First-principles data

1. cubic STO (Pm3̄m), -1.5% axial strain in the [111] direction: GW (G₀W₀@PBE) calculated smallest direct gap 3.468 eV [lab value: unstrained SrTiO3 (cubic perovskite, Pm-3m): smallest direct gap = 3.75 eV (Γ-Γ)]
2. monoclinic NbO₈Sc₂Ta (P2), +1.2% axial strain in the [100] direction: PBEsol longest distance from Ta to its first shell of neighbours 2.130 Å, mean transverse strain -0.491 %
3. zincblende aluminum arsenide, ε = +1.5% along [111], all other strain components zero: GW (G₀W₀@PBE) calculated band gap 2.0 eV [lab value: unstrained AlAs (F-43m): band gap = 2.13 eV (indirect)]
4. B1 magnesium oxide, -1.5% axial strain in the [110] direction: PBE lowest optical phonon at the zone centre (negative if imaginary) 354.5 cm⁻¹, mean electronic relative permittivity 3.151, long-wavelength refractive index (mean over directions) 1.775 [lab value: unstrained MgO (Fm-3m): refractive index = 1.74 (mean index); unstrained MgO (rocksalt, Fm-3m): electronic permittivity = 2.95 (single crystal, 295 K, infrared reflectance)]
5. Pb4S3Se (Pm): PBEsol (remark: without LO-TO splitting) top optical phonon 115 cm⁻¹
6. HfO2 (P42/mnm), on the lattice of TiO2: PBEsol mean distance to the nearest neighbour 1.946 Å, mean distance from the Hf site to its 6 nearest neighbours 1.957 Å
7. In3AlP2As2 (Pmm2), -3% biaxial strain in the (001) plane: PBE lattice constant a 4.072 Å, lattice constant b 4.087 Å, lattice constant c 12.29 Å, density 4.736 g/cm³, mean distance to the nearest neighbour 2.520 Å, shortest distance from In to its first shell of neighbours 2.556 Å
8. monoclinic LiNiO₇P₂ (C2), ε_biax = +1.6% in the (100) plane: r2SCAN lattice constant a 6.521 Å, lattice constant b 8.023 Å, lattice constant c 4.509 Å, density 3.529 g/cm³, mean distance to the nearest neighbour 1.605 Å, shortest distance from Ni to its first shell of neighbours 1.902 Å
9. InAlN2 (P3m1): r2SCAN volume 13 Å³ per atom
10. hexagonal N₆Nb₂Ta₂TiW (P6̄): PET-OMat-S (machine-learned potential) energy of formation -1.0 eV per atom
11. trigonal AuCoCu₂Sn₄ (P3m1), -2% axial strain in the [112̄0] direction: PET-OMat-S (machine-learned potential) energy relative to the unstrained cell 1.235 meV/atom, uniaxial stress, positive in tension -0.992 GPa
12. orthorhombic B₇InN₈ (Cmm2), external pressure of 8 GPa: HSE06 calculated band gap 3.7 eV
13. tetragonal AlCu (P4/mmm), ε_biax = +0.75% in the (001) plane: PBEsol (remark: without LO-TO splitting) top optical phonon 259 cm⁻¹
14. Pt4VSi3 (Pm): revTPSS density of states within about 0.2 eV of the Fermi level 0.490 states/eV per atom, spin polarisation near the Fermi level 14.55 %, largest spin moment on one atom 1.589 μB
15. YSc4In2N7 (R3m), -3% biaxial strain in the (11-20) plane: PBEsol lattice constant a 3.199 Å, lattice constant c 53.33 Å, density 6.141 g/cm³, mean distance to the nearest neighbour 2.206 Å, shortest distance from Y to its first shell of neighbours 2.291 Å, longest distance from Y to its first shell of neighbours 2.343 Å
16. trigonal CrN₃NbTi (P3̄m1), +1.2% axial strain in the [0001] direction: rSCAN calculated band gap 0.0 eV